First-principles data

Al2PN (space group P4/mmm); r2SCAN meta-GGA; lattice parameter along the a axis: 3.285 Å; unit cell dimension c: 4.601 Å; ρ_calc: 3.308 g/cm^3; average nearest-neighbor distance: 2.300 Å; average distance d_avg from Al to the 6 nearest atoms: 2.316 Å
ordered SnSe0.5S1.5 (space group R-3m), (0001) biaxial strain, ε = -1.2%; r2SCAN meta-GGA; lattice parameter along the a axis: 7.434 Å; unit cell dimension c: 18.12 Å; ρ_calc: 4.739 g/cm^3; average nearest-neighbor distance: 2.597 Å; min. Sn–1NN distance: 2.579 Å; d_max from Sn to its first coordination shell: 2.684 Å
YZrZn2 (space group Fm-3m); r2SCAN meta-GGA; lattice parameter along the a axis: 6.880 Å; ρ_calc: 6.342 g/cm^3; average nearest-neighbor distance: 2.979 Å
M'-LuTaO4 (space group P2/c), (100) biaxial strain, ε = +2.4%; r2SCAN meta-GGA; lattice parameter along the a axis: 4.983 Å; unit cell dimension b: 5.557 Å; unit cell dimension c: 5.359 Å; ρ_calc: 9.442 g/cm^3; average nearest-neighbor distance: 1.975 Å; min. Ta–1NN distance: 1.876 Å [experiment: LuTaO4 (M'-type fergusonite, P2/a, P2/c): a = 5.237, b = 5.424, c = 5.058 Å (ceramic, P2/a setting, powder XRD, on the paper's own axes); unstrained LuTaO4 (phase not stated): density = 9.75 g/cm³]
FePt2Ni (space group C2/m); DFT (PBEsol); lattice parameter along the a axis: 5.376 Å; unit cell dimension b: 7.275 Å; unit cell dimension c: 2.694 Å; ρ_calc: 15.90 g/cm^3; average nearest-neighbor distance: 2.632 Å; average distance d_avg from Ni to the 12 nearest atoms: 2.652 Å [experiment: FePt2Ni (ferronickelplatinum, P4/mmm): density = 15.39 g/cm³]
MoFe2Ni (space group P4/mmm), at a pressure of 2.5 GPa; r2SCAN meta-GGA (remark: doubtful); lattice parameter along the a axis: 3.585 Å; unit cell dimension c: 3.675 Å; ρ_calc: 9.363 g/cm^3; average nearest-neighbor distance: 2.535 Å; average distance from the Mo site to its 12 nearest neighbors: 2.556 Å
Cs2AuCl (space group Cmcm), (001) biaxial strain, ε = +2.4%; HSE06 hybrid DFT; lattice parameter along the a axis: 5.150 Å; unit cell dimension b: 28.18 Å; unit cell dimension c: 4.946 Å; ρ_calc: 4.611 g/cm^3; average nearest-neighbor distance: 3.401 Å; min. Cs–1NN distance: 3.525 Å
ordered Zn2Se0.5S0.5Po (space group I-4), uniaxial strain ε = +3% along [110]; HSE06 hybrid DFT; lattice parameter along the a axis: 6.050 Å; unit cell dimension c: 11.62 Å; ρ_calc: 6.176 g/cm^3; average nearest-neighbor distance: 2.487 Å; min. Zn–1NN distance: 2.385 Å; d_max from Zn to its first coordination shell: 2.771 Å
In5P4Sb (space group Imm2), -3.6% biaxial strain in the (100) plane; r2SCAN meta-GGA; lattice parameter along the a axis: 4.384 Å; unit cell dimension b: 20.58 Å; unit cell dimension c: 5.805 Å; ρ_calc: 5.196 g/cm^3; average nearest-neighbor distance: 2.533 Å; min. In–1NN distance: 2.508 Å
ordered Ti3ZnAl0.5In1.5 (space group I4mm); r2SCAN meta-GGA; lattice parameter along the a axis: 4.117 Å; unit cell dimension c: 24.37 Å; ρ_calc: 6.348 g/cm^3; average nearest-neighbor distance: 2.822 Å
V4NiZn (space group P4/mmm); r2SCAN meta-GGA; lattice parameter along the a axis: 2.510 Å; unit cell dimension c: 12.15 Å; ρ_calc: 7.109 g/cm^3; average nearest-neighbor distance: 2.510 Å
V7Cr (space group I4/mmm), (001) biaxial strain, ε = +3%; r2SCAN meta-GGA; lattice parameter along the a axis: 4.306 Å; unit cell dimension c: 11.48 Å; ρ_calc: 6.373 g/cm^3; average nearest-neighbor distance: 2.578 Å; min. Cr–1NN distance: 2.573 Å; d_max from Cr to its first coordination shell: 2.573 Å
Fe4CoSn (space group P4/mmm); r2SCAN meta-GGA; lattice parameter along the a axis: 3.053 Å; unit cell dimension c: 8.489 Å; ρ_calc: 8.418 g/cm^3; average nearest-neighbor distance: 2.541 Å; average distance d_avg from Sn to the 14 nearest atoms: 2.844 Å
Zr2N2Se (space group P63/mmc), (0001) biaxial strain, ε = -1%; HSE06 hybrid DFT; lattice parameter along the a axis: 3.601 Å; unit cell dimension c: 13.30 Å; ρ_calc: 6.436 g/cm^3; average nearest-neighbor distance: 2.279 Å; min. Zr–1NN distance: 2.124 Å; d_max from Zr to its first coordination shell: 2.181 Å [experiment: unstrained Zr2N2Se (P63/mmc): a = 3.64, c = 13.164 Å]
SbP3 (space group R3); r2SCAN meta-GGA; lattice parameter along the a axis: 8.462 Å; unit cell dimension c: 4.489 Å; ρ_calc: 3.842 g/cm^3; average nearest-neighbor distance: 2.320 Å; average distance d_avg from Sb to the 3 nearest atoms: 2.608 Å
TaW5 (space group Cmmm), -3.6% uniaxial strain along [001]; r2SCAN meta-GGA; lattice parameter along the a axis: 4.569 Å; unit cell dimension b: 9.665 Å; unit cell dimension c: 4.342 Å; ρ_calc: 19.05 g/cm^3; average nearest-neighbor distance: 2.693 Å; min. Ta–1NN distance: 2.712 Å
rutile GeO2, (110) biaxial strain, ε = +2%; r2SCAN meta-GGA; lattice parameter along the a axis: 4.444 Å; unit cell dimension c: 2.936 Å; ρ_calc: 5.995 g/cm^3; average nearest-neighbor distance: 1.903 Å; min. Ge–1NN distance: 1.896 Å; d_max from Ge to its first coordination shell: 1.953 Å [experiment: unstrained GeO2 (P42/mnm): a = 4.396 Å (298 K, X-ray powder diffraction); unstrained GeO2 (α, tetragonal, P42/mnm): density = 6.239 g/cm³ (293 K)]
Mg4HgS5 (space group R3m); r2SCAN meta-GGA; lattice parameter along the a axis: 4.044 Å; unit cell dimension c: 49.43 Å; ρ_calc: 3.260 g/cm^3; average nearest-neighbor distance: 2.460 Å
ordered InAs0.75Sb0.25 (space group P-4m2); r2SCAN meta-GGA; lattice parameter along the a axis: 4.404 Å; unit cell dimension c: 12.43 Å; ρ_calc: 5.550 g/cm^3; average nearest-neighbor distance: 2.679 Å
ordered LiNbSe1.5S0.5 (space group P3m1); HSE06 hybrid DFT; lattice parameter along the a axis: 3.452 Å; unit cell dimension c: 13.40 Å; ρ_calc: 5.630 g/cm^3; average nearest-neighbor distance: 2.574 Å
SbN9 (space group R-3), at 6 GPa; r²SCAN+D3(BJ); lattice parameter along the a axis: 6.854 Å; unit cell dimension c: 17.68 Å; ρ_calc: 3.434 g/cm^3; average nearest-neighbor distance: 1.259 Å; min. Sb–1NN distance: 2.175 Å; d_max from Sb to its first coordination shell: 2.175 Å
Al3PSb2 (space group I-4m2), (110) biaxial strain, ε = +0.5%; r2SCAN meta-GGA; lattice parameter along the a axis: 4.204 Å; unit cell dimension c: 17.91 Å; ρ_calc: 3.731 g/cm^3; average nearest-neighbor distance: 2.549 Å; min. Al–1NN distance: 2.457 Å; d_max from Al to its first coordination shell: 2.643 Å
TiMoC (space group Cm); r2SCAN meta-GGA; lattice parameter along the a axis: 5.241 Å; unit cell dimension b: 9.055 Å; unit cell dimension c: 4.755 Å; ρ_calc: 6.881 g/cm^3; average nearest-neighbor distance: 2.097 Å; ∠(a, c) of the conventional cell: 90.34 degrees
IrPd3Zn4 (space group P4/mmm); r2SCAN meta-GGA; lattice parameter along the a axis: 3.045 Å; unit cell dimension c: 11.90 Å; ρ_calc: 11.63 g/cm^3; average nearest-neighbor distance: 2.602 Å
polar orthorhombic HfO2 (space group Pca21), (100) biaxial strain, ε = -1%; r2SCAN meta-GGA; lattice parameter along the a axis: 5.282 Å; unit cell dimension b: 4.980 Å; unit cell dimension c: 5.009 Å; ρ_calc: 10.61 g/cm^3; average nearest-neighbor distance: 2.051 Å; min. Hf–1NN distance: 2.022 Å [experiment: unstrained HfO2 (phase not stated): density = 10.2 g/cm³]
NaIn3P2Te2 (space group P-4m2), (001) biaxial strain, ε = -2%; HSE06 hybrid DFT; lattice parameter along the a axis: 4.224 Å; unit cell dimension c: 13.76 Å; ρ_calc: 4.631 g/cm^3; average nearest-neighbor distance: 2.674 Å; min. Te–1NN distance: 2.761 Å; d_max from Te to its first coordination shell: 3.041 Å
ordered Cd0.75Zn0.25S (space group Amm2); r2SCAN meta-GGA; lattice parameter along the a axis: 4.055 Å; unit cell dimension b: 8.146 Å; unit cell dimension c: 11.55 Å; ρ_calc: 4.623 g/cm^3; average nearest-neighbor distance: 2.440 Å
ZnGePAs (space group R3m), at a pressure of 2 GPa; r2SCAN meta-GGA; lattice parameter along the a axis: 3.895 Å; unit cell dimension c: 19.02 Å; ρ_calc: 4.862 g/cm^3; average nearest-neighbor distance: 2.325 Å; min. As–1NN distance: 2.484 Å; d_max from As to its first coordination shell: 2.533 Å
Sr2Mg2PdPtSi4 (space group C222), (100) biaxial strain, ε = +1.5%; r2SCAN meta-GGA; lattice parameter along the a axis: 5.959 Å; unit cell dimension b: 10.97 Å; unit cell dimension c: 6.104 Å; ρ_calc: 5.306 g/cm^3; average nearest-neighbor distance: 2.658 Å; min. Mg–1NN distance: 2.616 Å
gudmundite (FeSbS); r2SCAN meta-GGA; lattice parameter along the a axis: 6.018 Å; unit cell dimension b: 5.908 Å; unit cell dimension c: 5.996 Å; ρ_calc: 7.055 g/cm^3; average nearest-neighbor distance: 2.308 Å; ∠(a, c) of the conventional cell: 112.2 degrees [experiment: a = 6.049, b = 5.934, c = 6.051 Å (single crystal, single-crystal X-ray diffraction, on the paper's own axes), density = 6.72 g/cm³ (gudmundite, measured on natural mineral)]
ordered CaTe0.2Se0.8 (space group Immm), at a pressure of 1.5 GPa; r2SCAN meta-GGA; lattice parameter along the a axis: 4.213 Å; unit cell dimension b: 5.985 Å; unit cell dimension c: 21.11 Å; ρ_calc: 4.017 g/cm^3; average nearest-neighbor distance: 2.943 Å; min. Te–1NN distance: 2.993 Å
Cs2BaCaZnSe4 (space group Cm), (010) biaxial strain, ε = +2%; r2SCAN meta-GGA; lattice parameter along the a axis: 18.17 Å; unit cell dimension b: 4.493 Å; unit cell dimension c: 8.808 Å; ρ_calc: 4.036 g/cm^3; average nearest-neighbor distance: 2.920 Å; min. Ca–1NN distance: 2.775 Å